CaVS3 in P4mm (ferromagnetic) was studied in SCAN, where its highest spin moment of any atom equals 1.223 μ_B.
A sheet of MnBiSbS4 was studied in GGA-PBEsol, where its highest spin moment of any atom equals 4.123 μ_B.
Within r²SCAN, V3FeO4F4 in Ama2 is found to have a highest spin moment of any atom of 4.100 μ_B.
HfFeGe2 in Immm was studied in GGA-PBE, where its highest spin moment of any atom equals 1.270 μ_B.
Within PBE+U, Cs2KNi2F9 in P6_3/mmc is found to have a highest spin moment of any atom of 2.290 μ_B.
ScBi2FeO6 in R3 was studied in GGA-PBE, where its highest spin moment of any atom equals 4.147 μ_B.
Within r²SCAN, Li3V4FeO12 in C2 is found to have a highest spin moment of any atom of 4.060 μ_B.
Within PBE+U, Ba2Hg3Ni7O14 in C2/m is found to have a highest spin moment of any atom of 1.290 μ_B.
Within r²SCAN, ScNiBi in F-43m (lattice parameters set to YNiBi values) is found to have a highest spin moment of any atom of 0.000 μ_B, an isotropic Poisson ratio (VRH) of 0.196, an isotropic aggregate V_P of 3.850 km/s, a transverse sound velocity v_t of the polycrystalline aggregate of 2.368 km/s and a Debye temperature derived from elastic moduli of 275.9 K.
Ca2CoAl3O8 in P21 was studied in r²SCAN, where its highest spin moment of any atom equals 2.980 μ_B.
Within PBE+U, Cr2OF5 in C2 is found to have a highest spin moment of any atom of 2.760 μ_B.
Measurements on MnGeO3 (orthopyroxene (enstatite type), Pbca) at ambient pressure find an ordered moment of 4.37 μB (for Mn, 1.1 K, first Mn sublattice, neutron diffraction). MnGeO3 in R3c (at p = 2.5 GPa) was studied in mBJ (remark: not the ground state), where its highest spin moment of any atom equals 4.538 μ_B.
YBiCr2O6 in R3 (+1.2% biaxial strain in the (0001) plane) was studied in BLYP, where its highest spin moment of any atom equals 2.802 μ_B.
ZrTiMn4 in P-3m1 was studied in GGA-PBE, where its highest spin moment of any atom equals 1.310 μ_B.
KNaFeF4 in Fmm2 was studied in PBEsol+U, where its highest spin moment of any atom equals 3.366 μ_B.
rutile MoO2 (initial structure: rutile) was studied in GGA-PBEsol, where its highest spin moment of any atom equals 1.374 μ_B.
V7Ni6B8 in P6/m was studied in GGA-PBE, where its highest spin moment of any atom equals 0.000 μ_B.
Within GGA-PBE, a freestanding sheet of NiBr2 is found to have a highest spin moment of any atom of 1.414 μ_B.
As measured, MnBr2 (P-3m1) has an ordered moment of 5 μB (trigonal, for Mn, 1.35 K). Within vdW-DF2, MnBr2 in P-3m1 (remark: not the ground state) is found to have a highest spin moment of any atom of 4.654 μ_B.
Within PBE+U, CaYCr2O6 in Pmn2_1 is found to have a highest spin moment of any atom of 2.610 μ_B.
Within GGA-PBEsol, Cs4V2S5 in Cm (-1.6% biaxial strain in the (010) plane) is found to have a highest spin moment of any atom of 1.411 μ_B, an E_strain of 1.042 meV atom⁻¹ and an average of the two in-plane principal stresses (tension taken as positive) of -0.300 GPa.
Within PBE+U, Ca2V2Ta2O9 in P-3c1 is found to have a highest spin moment of any atom of 2.670 μ_B.
Ag2SnV3O8 in Cc was studied in r²SCAN, where its highest spin moment of any atom equals 1.810 μ_B.
Within PBE+U, CsAlCrO4 in Imm2 is found to have a highest spin moment of any atom of 1.900 μ_B.
CuIn2GeO6 in P-6m2 (+3% (11-20) biaxial strain) was studied in r²SCAN, where its highest spin moment of any atom equals 0.748 μ_B.
K2MnSi3O9 in R3 was studied in PBE+U, where its highest spin moment of any atom equals 3.140 μ_B.
Within HSE, a freestanding sheet of MoZrTiS6 is found to have a highest spin moment of any atom of 1.803 μ_B.
Within GGA-PBE, Sc5Ni4Si6 in Immm is found to have a highest spin moment of any atom of 0.000 μ_B.
Within LDA, MnFe2Al in I4/mmm (-0.75% (100) biaxial strain) is found to have a highest spin moment of any atom of 2.003 μ_B.
Na2CoRe2O8 in P-1 was studied in r²SCAN, where its highest spin moment of any atom equals 2.250 μ_B.
In the lab, Sr2Mn2O5 (Pbam) shows an ordered moment of 3.44 μB (for Mn, at 20 K, by neutron diffraction, on a powder). Sr2Mn2O5 in Pbam was studied in PBEsol+U (remark: not the ground state), where its highest spin moment of any atom equals 3.811 μ_B.
Ag2CdMnCl6 in R3 was studied in HSE03, where its highest spin moment of any atom equals 4.541 μ_B.